First-principles data

## KNb3O8 (potassium triniobate) (Cmcm)
DFT (r2SCAN) results
unit-cell parameter a: 3.797 Å
lattice parameter b: 21.356 Å
lattice constant c: 8.956 Å
measured: a = 3.799, b = 21.16, c = 8.903 Å (diffraction, on the paper's own axes)

## cubic Laves phase Mo2Zr
DFT (r2SCAN) results
unit-cell parameter a: 7.592 Å
measured: a = 7.596 Å (C15)

## LaNiC2 (lanthanum nickel dicarbide) (Amm2)
hybrid DFT (HSE06) results
unit-cell parameter a: 3.963 Å
lattice parameter b: 4.529 Å
lattice constant c: 6.144 Å
measured: a = 3.957, b = 4.561, c = 6.199 Å (orthorhombic CeNiC2 type, 300 K, neutron powder diffraction, on the paper's own axes)

## pyrite-type MnSe2 (Pa-3)
BEEF-vdW results
unit-cell parameter a: 6.473 Å
measured: a = 6.42 Å (pyrite)

## stannite CZGSe (I-42m)
PBE+D3 results
unit-cell parameter a: 5.576 Å
lattice constant c: 11.136 Å
measured: a = 5.61, c = 11.047 Å (stannite, 300 K)

## C15 Co2Zr
DFT-PBEsol results
unit-cell parameter a: 6.804 Å
measured: a = 6.901 Å (MgCu2 (C15) type)

## MnP-type IrSi (Pnma)
B3LYP results
unit-cell parameter a: 5.588 Å
lattice parameter b: 3.361 Å
lattice constant c: 6.274 Å
measured: a = 5.546 Å (powder, on the paper's own axes)

## pyrite-type osmium diselenide
r2SCAN+D3 results
unit-cell parameter a: 5.951 Å
measured: a = 5.945 Å (pyrite type)

## FeSi-type RuGe
MS2 results
unit-cell parameter a: 4.820 Å
measured: a = 4.846 Å (FeSi type, x-ray diffraction)

## tetragonal barium molybdate(VI)
LAK results
unit-cell parameter a: 5.646 Å
lattice constant c: 12.831 Å
measured: a = 5.585, c = 12.829 Å (powder XRD)

## Ga3Pr3Ge2O10S3 (P-62c)
r2SCAN0 results
unit-cell parameter a: 10.050 Å
lattice constant c: 7.393 Å

## orthorhombic dicobalt silicide
PBE0 results
unit-cell parameter a: 4.843 Å
lattice parameter b: 3.816 Å
lattice constant c: 7.061 Å
measured: a = 4.906, b = 3.729, c = 7.09 Å (powder, Guinier X-ray diffraction, on the paper's own axes)

## 2H-aluminium nitride
LAK results
unit-cell parameter a: 3.112 Å
lattice constant c: 4.993 Å
measured: a = 3.112 Å (wurtzite)

## YCl3 (yttrium(III) chloride) (C2/m)
optB86b-vdW results
unit-cell parameter a: 6.853 Å
lattice parameter b: 11.753 Å
lattice constant c: 6.344 Å
β: 111.06 °
measured: a = 6.92, b = 11.94, c = 6.44 Å (diffraction, on the paper's own axes)

## SnAu2K2S4 (P-1)
rev-vdW-DF2 results
unit-cell parameter a: 7.244 Å
lattice parameter b: 8.188 Å
lattice constant c: 9.179 Å
α: 72.10 °
β: 82.93 °
lattice angle γ: 69.22 °

## body-centered cubic molybdenum
rev-vdW-DF2 results
unit-cell parameter a: 3.148 Å
measured: a = 3.147 Å (bcc, high-purity compact metal)

## CrB (Cmcm)
HSE06+D3 results
unit-cell parameter a: 2.864 Å
lattice parameter b: 7.771 Å
lattice constant c: 2.900 Å
measured: a = 2.978, b = 7.87, c = 2.935 Å (on the paper's own axes)

## ScAu (Pm-3m)
DFT (r2SCAN) results
unit-cell parameter a: 3.384 Å
measured: a = 3.37 Å (CsCl type, 298 K)

## red bronze KMo3O9 (C2/m)
DFT (r2SCAN) results
unit-cell parameter a: 14.605 Å
lattice parameter b: 7.658 Å
lattice constant c: 6.397 Å
β: 92.57 °

## C14 Fe2Sc
MS2 results
unit-cell parameter a: 4.904 Å
lattice constant c: 7.975 Å
measured: a = 4.953, c = 8.093 Å (C14 MgZn2 type, polycrystal, X-ray diffraction)

## Ca4PrO(BO3)3 (PrCOB) (Cm)
hybrid DFT (HSE06) results
unit-cell parameter a: 8.149 Å
lattice parameter b: 16.039 Å
lattice constant c: 3.621 Å
β: 101.47 °
measured: a = 8.135, b = 16.067, c = 3.602 Å (295 K, powder XRD, on the paper's own axes)

## A15 vanadium-gallium
HSEsol results
unit-cell parameter a: 4.825 Å
measured: a = 4.82 Å (A15)

## vulcanite copper(II) telluride (Pmmn)
OFR2 results
unit-cell parameter a: 3.304 Å
lattice parameter b: 3.925 Å
lattice constant c: 7.093 Å
measured: a = 3.149, b = 4.086, c = 6.946 Å (on the paper's own axes)

## RuO2 (P42/mnm)
HSEsol results
unit-cell parameter a: 4.460 Å
lattice constant c: 3.079 Å
measured: a = 4.51, c = 3.11 Å (tetragonal)

## C15 ZrFe2 (Fd-3m)
revTPSS results
unit-cell parameter a: 6.954 Å
measured: a = 7.072 Å (C15 (MgCu2 type))

## Cs2SnI6 (cesium hexaiodostannate(IV)) (Fm-3m)
revPBE+D3 results
unit-cell parameter a: 11.697 Å
measured: a = 11.653 Å (powder, diffraction)

## barite (barium sulphate)
MS2 results
unit-cell parameter a: 8.908 Å
lattice parameter b: 5.449 Å
lattice constant c: 7.178 Å
measured: a = 8.884, b = 5.456, c = 7.157 Å (diffraction, on the paper's own axes)

## B2 GaNi
r2SCAN+D3 results
unit-cell parameter a: 2.862 Å
measured: a = 2.87 Å (B2)

## zincblende beryllium sulphide
vdW-DF2 results
unit-cell parameter a: 4.932 Å
measured: a = 4.862 Å (zinc blende)

## argyrodite-type Ag7AsS6
r2SCAN+rVV10 results
unit-cell parameter a: 10.419 Å
measured: a = 10.475 Å (diffraction)

## MnNa2Ge2Se6 (I4/mcm)
hybrid DFT (HSE06) results
unit-cell parameter a: 8.060 Å
lattice constant c: 19.164 Å
measured: a = 7.772, c = 19.077 Å (153 K, diffraction)

## chalcopyrite AGS (I-42d)
DFT (LDA) results
unit-cell parameter a: 5.576 Å
lattice constant c: 10.428 Å
measured: a = 5.755 Å